Computed values

| Compound | Symmetry | System | Method | Remark | Result | experiment |
|---|---|---|---|---|---|---|
| PtPdGeSi | Pmn21 | (100) surface, 3.6 Å film | DFT-PBEsol | - | electronic DOS in a window of about ±0.2 eV centered on the Fermi energy 0.607 states/eV per atom | - |
| anatase hafnium oxide | - | - | hybrid DFT (HSE06) | - | calculated bandgap energy 6.0 eV | HfO2 (amorphous): band gap 5.7 eV (electron energy loss spectroscopy) |
| Cd2Zn3Te5 | I-4m2, tetragonal | Te-site I (site 2 of 3), 20% I | LAK | - | max. atomic spin moment m_s 0.216 Bohr magnetons | - |
| ScInN2 | C2/m | (010) surface, 8.1 Å film | DFT (LDA) | doubtful: it includes the strain energy of another functional's geometry | surface energy σ 2.4 J m⁻² | - |
| Cd3HgMgSe5 | Cm | - | DFT-PBEsol | - | mean atomic volume 28 Å³/atom | - |
| SiO2 | C2221 | (110) surface, 13.0 Å film | MACE-MPA-0 (machine-learned potential) | - | surface energy σ 1.7 J m⁻² | SiO2 (amorphous, fused silica): mean surface energy 0.3 J/m² (approximate, solid-vapour) |
| orthorhombic cesium lead bromide(010) | - | 7.0 Å film | PBEsol+D3 | - | calculated direct band gap 3.065 eV | - |
| GeSi2N4 | Imma, orthorhombic | - | hybrid DFT (HSE06) | - | calculated max. energy gap near E_F 3.248 eV; calculated E_gap (HOMO-LUMO) 3.248 eV | - |
| Ti5Ge3 | P6_3/mcm, hexagonal | - | DFT-PBEsol | - | a-axis length 7.498 angstrom; cell parameter along the c axis 5.146 angstrom | a = 7.556, c = 5.223 Å (polycrystal, powder XRD) |
| AlCu | P-6m2 | (11-20) surface, 13.8 Å film | DFT-PBE | - | vacuum work function 4.1 eV | - |
| InGaO2 | - | 2D sheet | DFT-PBE | doubtful | electron affinity χ 6.6 eV | - |
| chalcopyrite copper aluminum ditelluride(110) | - | 8.6 Å film | DFT-PBEsol | - | ionization potential (IP) 5.0 eV | - |
| InAl5P2As4 | Pmm2, orthorhombic | P-site Si (next to 4 Al), 1 in 4 | PBE+D3(BJ) | - | calculated max. energy gap near E_F 0.992 eV; calculated E_gap (HOMO-LUMO) 0.000 eV | - |
| Al3InSb3N | R3m, rhombohedral | - | DFT-PBE | - | electronic DOS in a window of about ±0.4 eV centered on the Fermi energy 0.318 states/eV per atom; ΔE_mix vs. P-43m In4Sb3N and P-43m Al4Sb3N -8.344 meV per atom | - |
| HfTiN2 | Pmmn, orthorhombic | - | SevenNet-0 (machine-learned potential) | - | bulk modulus B 290 GPa | - |
| tin(IV) fluoride | I4/mmm, tetragonal | - | HSE06@PBE | - | calculated bandgap energy 5.7 eV | - |
| In2AlGaO6 | R3, rhombohedral | - | DFT-PBE | - | v_t (polycrystal) 3.508 km/s; θ_D from elastic constants 521.2 K | - |
| Cr2AsSb | Pmn2_1, orthorhombic | - | DFT-PBEsol | - | calculated bandgap energy 0.0 eV | - |
| iron monoboride(001) | Cmcm, orthorhombic | 7.4 Å film | DFT-PBEsol | - | surface energy σ 3.5 J m⁻² | - |
| BaRu2P2(101) | I4/mmm, tetragonal | 11.4 Å film | DFT (r2SCAN) | doubtful: it includes the strain energy of another functional's geometry | surface energy σ 1.5 J m⁻² | - |
| CoAg(11-20) | P-6m2, hexagonal | 9.5 Å film | MACE-MPA-0 (machine-learned potential) | - | surface energy σ 0.7 J m⁻² | - |
| Li3Zr2Ir3B | R3m, rhombohedral | B-site S, 1 in 4 | DFT (LDA) | - | electronic DOS in a window of about ±0.4 eV centered on the Fermi energy 0.498 states/eV per atom | - |
| LaIn6 | P4/nbm, tetragonal | - | revPBE | - | calculated bandgap energy 0.0 eV | - |
| Fe3Si | Fm-3m | - | DFT (LDA) | - | total magnetic moment per atom 1.1 Bohr magnetons per atom | saturation moment per atom 1.27 μB (D0_3, 6.5 K, bulk, prepared at 800 C) |
| ZrTi3N4 | Cmmm, orthorhombic | - | revPBE | - | electronic DOS in a window of about ±0.4 eV centered on the Fermi energy 0.427 states/eV per atom | - |
| chalcopyrite ZnSnP2 | I-42d | - | DFT (r2SCAN) | - | crystallographic density D_x 4.519 g/cm^3; average nearest-neighbor distance 2.415 angstrom; a-axis length 5.651 angstrom; cell parameter along the c axis 11.33 angstrom; mean P–neighbor distance (4 nearest neighbors) 2.451 angstrom | density 4.53 g/cm³ (chalcopyrite, from lattice constants), a = 5.65, c = 11.3 Å (chalcopyrite, 298 K) |
| TiSnSe4 | P-3m1, trigonal | Ti-site Zr, 1 in 4 | PBE+D3(BJ) | - | a-axis length 3.710 angstrom; cell parameter along the c axis 11.90 angstrom; average bond length at the dopant site (6 nearest neighbors) 2.684 angstrom; per-atom volume change ΔV/V_0 1.988 % | - |
| AgGaAsBr | Cc | (010) surface, 8.3 Å film | DFT-PBEsol | - | ionization potential (IP) 5.1 eV | - |
| GeSi4C4Sn | P3m1 | neutral Ge-on-Si antisite (site 2 of 4), 30-atom cell, from the pure elements | DFT (LDA) | doubtful: it includes the strain energy of another functional's geometry | formation enthalpy 0.9 eV | - |
| HfTiGeSi3 | C2, monoclinic | - | PET-OMat-S (machine-learned potential) | without LO-TO splitting | top zone-centre optical mode 368 cm-1 | - |
| Nb2W2S7Se | P3m1, trigonal | neutral W-on-Nb antisite (next to 6 S), 36-atom cell | PBE+D3(BJ) | - | mean radial displacement of the defect's first coordination shell (positive outward) -0.039 angstrom; maximum displacement of a host atom from its unrelaxed position 0.041 angstrom | - |
| iridium oxide | P4_2/mnm, tetragonal | - | DFT-PBE | - | electronic DOS in a window of about ±0.2 eV centered on the Fermi energy 0.503 states/eV per atom | - |